Calculated properties

PBEsol run on MgLa₂O₄ (space group I4/mmm, no. 139) finished: mean atomic volume = 13.3 A^3/atom
PET-OMat-S (machine-learned potential) run on VPtTe₄ (space group P2/m, no. 10) finished: mean atomic volume = 26.8 A^3/atom
PBEsol run on Mg₃Na₂P₂S (space group P4/mmm, no. 123), -0.8% biaxial strain in the (001) plane finished: mean atomic volume = 18.5 A^3/atom
TPSS run on cubic perovskite SrSnO₃ finished: mean atomic volume = 13.8 A^3/atom [experiment: SrSnO3 (Pnma): volume 13.13 Å³/atom (diffraction)]